Calculated properties

* ordered Zn0.75Cd0.25O [#221]: GGA-PBE incompressibility 152 GPa
* BiNi6Sb5 [#155]: SevenNet-l3i5 (machine-learned potential) incompressibility 106 GPa
* Al5GaAs6 [P31m]: GGA-PBEsol incompressibility 72 GPa
* Ru2S2SeSn [#7]: PET-MAD-S 1.6 (machine-learned potential) incompressibility 120 GPa
* AuCoGe2Ti2 [#31]: MACE-MPA-0 (machine-learned potential) incompressibility 160 GPa
* WMoS2Te2 [Cm]: PET-MAD-S 1.6+D3(BJ) (machine-learned potential) incompressibility 52 GPa
* ordered Al0.25In0.75P0.25As0.5Sb0.25 [#6]: GGA-PBE incompressibility 51 GPa
* ordered PbSnSe1.5S0.5 [#139]: PET-OMAD-S (machine-learned potential) incompressibility 51 GPa
* CN5Nb3Ta3 [#99]: PET-OMat-S (machine-learned potential) incompressibility 302 GPa
* ordered Ba4Hf0.5Zr0.5O6 [#148]: SevenNet-0 (machine-learned potential) incompressibility 76 GPa
* CaTe3Zr [#62]: PET-MAD-S 1.6 (machine-learned potential) incompressibility 44 GPa
* antifluorite GeMg2: PET-MAD-S 1.6 (machine-learned potential) incompressibility 55 GPa [measured: bulk modulus 54.6 GPa (Voigt average from measured stiffnesses)]
* HfN3Sc2 [#71]: PET-OMAD-S (machine-learned potential) incompressibility 211 GPa
* Y2AlN3 [Immm]: GGA-PBE incompressibility 167 GPa
* ordered Si0.5Sn0.125Ge0.375 [#221]: GGA-PBE incompressibility 77 GPa
* ordered Al0.5In1.5O3 [#146]: LDA incompressibility 192 GPa
* ordered Sc0.5In0.5N [#156]: GGA-PBE incompressibility 130 GPa
* AsIn3PSb [#156]: GGA-PBE incompressibility 46 GPa
* ordered Sc0.6Ga0.4N [#71]: GGA-PBE incompressibility 199 GPa
* B1 NSc: r²SCAN incompressibility 212 GPa [measured: bulk modulus 221 GPa (powder, synchrotron XRD in a diamond anvil cell to 53.9 GPa)]
* Hg2S3Zn [#44]: Stillinger-Weber (force field) incompressibility 70 GPa
* AlLu2O6Sc [#146]: MACE-MPA-0 (machine-learned potential) incompressibility 173 GPa
* TaSiC2 [P63mc]: SevenNet-l3i5 (machine-learned potential) incompressibility 183 GPa
* Sn4GeC3 [P-43m]: PET-OMAD-S (machine-learned potential) incompressibility 99 GPa
* InGa2P2As [Cm]: SevenNet-l3i5 (machine-learned potential) incompressibility 61 GPa
* Ti2N2O [Cc]: MACE-MPA-0 (machine-learned potential) incompressibility 201 GPa
* Tl9Sb2AsS9 [P3m1]: MACE-MPA-0 (machine-learned potential) incompressibility 12 GPa
* AlCuO4Sn [#74]: SevenNet-0 (machine-learned potential) incompressibility 127 GPa
* AlInO4Zn [#74]: MACE-MPA-0+D3(BJ) (machine-learned potential) incompressibility 169 GPa
* Ge2NiZnZr2 [#71]: SevenNet-l3i5 (machine-learned potential) incompressibility 126 GPa
* Ga3SeTe2 [#12]: PET-OMAD-S+D3(BJ) (machine-learned potential) incompressibility 30 GPa
* AgAl2Co [#123]: MACE-MPA-0 (machine-learned potential) incompressibility 140 GPa